DFT results

ScInAlN₃ (space group P3m1, No. 156), neutral Nᵢ defect, 24-atom cell
functional: PBEsol
maximum change in position of a host atom: 0.566 Å

Ge₂Si₃ (space group R3m, No. 160)
functional: GFN1-xTB (tight binding)
theoretical width of the largest electronic gap close to EF: 0.350 eV
theoretical highest occupied to lowest unoccupied eigenvalue gap: 0.350 eV

(010)-oriented marcasite CrSb₂ surface, 6.8 Å film
functional: PBEsol
magnetization M: 1.18 μ_B/atom

MnNiTiO₄ (space group Imma, No. 74)
functional: SevenNet-0 (machine-learned potential)
remark: not the ground state
compression modulus: 152 GPa

GaAlAs₂ (space group R3m, No. 160), Mg_Al defect (site 2 of 2), 1 in 8
functional: vdW-DF-cx
theoretical width of the largest electronic gap close to EF: 0.632 eV
theoretical highest occupied to lowest unoccupied eigenvalue gap: 0.000 eV

YTaO4 (space group I-4m2), (100) surface, 6.0 Å film
functional: PBEsol
CBM depth below vacuum: 3.94 eV

LiScS₂ (space group P3m1, No. 156), neutral V_S defect (site 1 of 6), 36-atom cell
functional: PBEsol
net spin magnetization integrated over the cell: 0.000 Bohr magnetons
max. atomic spin moment ms: 0.000 Bohr magnetons

(100)-oriented Sc₄InN₅ surface (space group C2/m, No. 12), 13.8 Å film
functional: PET-OMat-S (machine-learned potential)
γ_surf: 2.90 J m⁻²

S (space group P3₁21, No. 152), Sb_S defect, 1 in 27
functional: vdW-DF-cx
net spin magnetization integrated over the cell: 1 Bohr magnetons
max. atomic spin moment ms: 0.716 Bohr magnetons

Pt₃TeSe₅ (space group P3m1, No. 156)
functional: r2SCAN+D3(BJ)
heat of formation: -0.43 eV per atom

K₃NbO₈ (space group I4̄2m, No. 121), neutral V_K defect (12-fold site), 24-atom cell
functional: r2SCAN
mean outward relaxation of the nearest neighbours around the defect: 0.049 Å
maximum change in position of a host atom: 0.102 Å

(112̄0)-oriented CdSiCTe surface (space group P3m1, No. 156), 3.9 Å film
functional: PBEsol
γ_surf: 0.39 J m⁻²

Sb₄SeTe₅ (space group C2/m, No. 12), nanosheet, 2 layers
functional: HSE06@PBE
theoretical bandgap: 0.54 eV

Rb₃TaO₈ (space group I4̄2m, No. 121)
functional: LDA
lattice parameter a: 6.938 Å
cell length c: 7.661 Å
experiment: a = 7.062 Å (single crystal, 293 K, single-crystal X-ray diffraction)

TiMo₂ (space group Fmmm, No. 69)
functional: PBEsol
heat of formation: -0.08 eV per atom

GdCuAl3 (space group I4mm), (100) surface, 6.2 Å film
functional: PBEsol
work function Φ: 4.14 eV

TiPS₃ (space group R3̄, No. 148), nanosheet, 2 layers
functional: LDA
remark: doubtful
magnetization M: 0.00 μ_B/atom

NbWTe₄ (space group Cm, No. 8), nanosheet, 1 layer
functional: rev-vdW-DF2
work function Φ: 5.04 eV

(110)-oriented BeSnP₂ surface (space group I4̄2d, No. 122), 9.5 Å film
functional: PBEsol
CBM depth below vacuum: 4.86 eV

CoAgAl₄ (space group R3̄m, No. 166)
functional: SevenNet-l3i5 (machine-learned potential)
volume: 17.2 Å3/atom

Li₂Zn₂PAs (space group R3m, No. 160)
functional: PBE
directionally averaged hole effective mass (harmonic mean): 0.162 m0

2H-WSe₂, P_Se defect, 1 in 16
functional: LDA
theoretical width of the largest electronic gap close to EF: 0.500 eV
theoretical highest occupied to lowest unoccupied eigenvalue gap: 0.000 eV
experiment: undoped WSe2 (2H, P63/mmc): band gap = 1.2 eV

(112̄0)-oriented Al₂NP surface (space group P3m1, No. 156), 8.7 Å film
functional: PBE
valence band maximum below the vacuum level: 5.06 eV

Al₂O₃ (space group R3m, No. 160), neutral V_O defect (site 1 of 3), 35-atom cell, Al-rich
functional: r2SCAN
energy of formation: 0.83 eV

PbSnO2 (space group P4mm), neutral Sn-on-Pb antisite, 32-atom cell
functional: LDA
theoretical width of the largest electronic gap close to EF: 0.553 eV
theoretical highest occupied to lowest unoccupied eigenvalue gap: 0.553 eV

Al₅Ga₃C₂O₈ (space group P1, No. 1)
functional: PBEsol
me*: 0.35 m0

Sb₂Se₃ (space group Pnma, No. 62), neutral V_Se defect (3-fold site), 40-atom cell
functional: PBE+D3
theoretical width of the largest electronic gap close to EF: 0.648 eV
theoretical highest occupied to lowest unoccupied eigenvalue gap: 0.648 eV
experiment: undoped Sb2Se3 (Pnma): band gap = 1.15 eV

(112̄0)-oriented InAlPAs surface (space group R3m, No. 160), 10.2 Å film
functional: r2SCAN
remark: doubtful: it includes the strain energy of another functional's geometry
γ_surf: 0.72 J m⁻²

(112̄0)-oriented In₂AlSb₂As surface (space group P3m1, No. 156), 8.9 Å film
functional: MACE-MPA-0 (machine-learned potential)
γ_surf: 0.42 J m⁻²

In₄AlAs₄Sb (space group Cm, No. 8)
functional: LDA
theoretical highest occupied to lowest unoccupied eigenvalue gap: 0.000 eV

(110)-oriented L10 AuCu surface, 10.0 Å film
functional: RPBE
remark: doubtful: it includes the strain energy of another functional's geometry
γ_surf: 1.17 J m⁻²

(100)-oriented Mg₃Zn₂HgO₆ surface (space group C2, No. 5), 4.9 Å film
functional: PET-OMAD-S+D3(BJ) (machine-learned potential)
γ_surf: 1.49 J m⁻²